[DFT-LDA] Ni2In-type AlZr2: volume = 19.5 Å³ per atom
[GGA-PBEsol] ZnSrSi [P6_3/mmc], keeping the BaZnSi lattice: phonon-limited resistivity at 300 K = 71.6 μΩ cm
[SevenNet-l3i5 (machine-learned potential)] LaNiAs [P63/mmc]: formation energy = -1.09 eV per atom
[GGA-PBEsol] rocksalt SrO, at 12 GPa: volume = 15.3 Å³ per atom; vs experimental value: SrO (Fm-3m) at ambient pressure: volume 14.99 Å³/atom (diffraction)
[MACE-MPA-0+D3(BJ) (machine-learned potential)] HfSnPt2Se8 [P2/m], -1.2% uniaxial strain along [100] (remark: without LO-TO splitting): highest zone-center phonon = 230 cm⁻¹
[r²SCAN] ordered Ba0.8Ca0.2Se [R-3m]: computed smallest direct gap = 2.652 eV
[Stillinger-Weber (force field)] ordered Cd0.75Zn0.25Se0.25Te0.75 [R3m]: bulk modulus = 49 GPa
[HSE] ordered Zn0.5Hg0.5Se0.25Te0.75 [Pmm2]: highest zone-centre vibration of the computed cell = 176.6 cm⁻¹
[GGA-PBEsol] AlB4N5 [I-4m2]: electron effective mass = 0.50 electron masses
[PET-MAD-S 1.6 (machine-learned potential)] Ba6S5Te [C2/m] (remark: without LO-TO splitting): highest zone-center phonon = 221 cm⁻¹
[DD-r²SCANH] α-HgS, -4.5% biaxial strain parallel to (10-10), zero out-of-plane strain: computed smallest direct gap = 1.897 eV; vs experimental value: unstrained HgS (α (cinnabar), P3121): band gap 2.03 eV (298 K, direct)
[OFR2] Zr5HfN6 [P4/mmm]: formation energy = -1.99 eV per atom
[PET-OMAD-S (machine-learned potential)] Ruddlesden–Popper Ti3Sr4O10: volume = 12.4 Å³ per atom
[HSE] AgSbF6 [R-3], at 12 GPa: computed smallest direct gap = 3.818 eV
[GGA-PBEsol] GaAuSe2 [R-3m]: volume = 23.3 Å³ per atom
[SevenNet-l3i5 (machine-learned potential)] Ir3V [Pm-3m], uniaxial strain ∥ [001]: +3%, transverse dimensions constant: lowest optical phonon at the zone centre (negative if imaginary) = 70.97 cm⁻¹
[DFT-LDA] Al3BAs4 [Pmm2], keeping the Al3BP4 lattice: computed band gap = 0.42 eV
[WC] TiAuCuZn [F-43m]: volume = 14.6 Å³ per atom
[r²SCAN+rVV10] LiNaO [Cmmm]: volume = 12.4 Å³ per atom
[GGA-PBEsol] Ca2N2F [C2/c], biaxially strained by +2% in the (001) plane: density of states within about 0.2 eV of the Fermi level = 0.273 states/eV per atom, energy relative to the unstrained cell = 4.409 meV/atom, mean in-plane stress, positive in tension = 2.349 GPa
[GGA-PBEsol] MgCdPt2In2 [P-4m2], -2% biaxial strain in the (001) plane: volume = 20.8 Å³ per atom
[HSE06+D3] H4SnNCl3 [R3]: computed smallest direct gap = 3.487 eV
[HSE] ScLuAs2O8 [I-4m2], under +3% shear between [001] and [100]: computed band gap = 5.94 eV
[GAM] HfTiSi [P-62m]: formation energy = -0.95 eV per atom